DFT results

## orthorhombic perovskite lanthanum scandate, (0 0 1) surface, slab thickness = 11.3 Å
GGA-PBEsol results
theoretical direct band gap: 3.664 eV
lab value: bulk LaScO3 (Pnma): band gap 6.0 eV (onset of optical conductivity)

## rutile SnO2 (P42/mnm), (100) surface, 4.8 Å film
HSE06@PBE results
theoretical direct band gap: 3.443 eV
lab value: bulk SnO2 (P42/mnm): band gap 3.6 eV (300 K, optical)

## TiGeO₄ (Cmmm, no. 65), (0 1 0) surface, slab thickness = 12.9 Å
GGA-PBE results
theoretical direct band gap: 1.371 eV

## MgCd₃S₂Te₂ (R3m, no. 160), (112̄0) surface, slab thickness = 6.5 Å
GGA-PBE results
theoretical direct band gap: 1.912 eV

## InGa₄P₅ (Cm, no. 8), (0 1 0) surface, slab thickness = 3.9 Å
HSE06@PBE results
theoretical direct band gap: 2.773 eV

## 4H-SiC (P63mc), (10-10) surface, 8.0 Å film, hydrogen-capped
PBE+D4 results
theoretical direct band gap: 2.981 eV
lab value: bulk SiC (3C, F-43m): smallest direct gap 6.0 eV (298 K)

## GeSiO4 (P21/c), (010) surface, 8.7 Å film
GGA-PBE results
theoretical direct band gap: 2.768 eV

## Ba3P4 (Fdd2), (010) surface, 18.3 Å film
HSE06@PBE results
theoretical direct band gap: 1.024 eV

## TiSiC₂ (P3m1, no. 156), (112̄0) surface, slab thickness = 4.9 Å
HSE06 results
theoretical direct band gap: 1.315 eV

## GaAlN₂ (Pmn2₁, no. 31), (1 0 0) surface, slab thickness = 4.8 Å
GGA-PBE results
theoretical direct band gap: 1.558 eV

## CsI3 (Pnma), (001) surface, 15.7 Å film
HSE06 results
theoretical direct band gap: 2.831 eV
lab value: bulk CsI3 (Pnma): band gap 1.79 eV (single crystal)

## CdZnSe2 (R3m), (11-20) surface, 12.6 Å film
HSE06@PBE results
theoretical direct band gap: 2.103 eV
lab value: bulk CdZnSe2 (alloy, F-43m): band gap 2.1 eV (experimental value quoted from Adachi's 2009 compilation)